| compound | symmetry | system | experiment | method | remark | result |
|---|---|---|---|---|---|---|
| Sn2PbSi | R3m | under uniaxial strain of -1% in the [0001] direction | - | r²SCAN | - | calculated bandgap 0.00 eV |
| BiScO3 | Pnma | under uniaxial strain of -1.5% in the [100] direction | unstrained BiScO3 (C2): volume = 13.73 Å³/atom (diffraction) | PBEsol | - | volume per atom 12.9 Å^3/atom |
| CdSnAs2 | R-3m | - | - | r2SCAN+D3(BJ) | - | DOS near EF (about ±0.2 eV) 0.520 states/eV per atom; average Fermi velocity 7.689 10⁵ m/s |
| cubic perovskite PbSnO3 | - | - | - | LDA | doubtful: it includes the strain energy of another functional's geometry | heat of formation -1.63 eV per atom |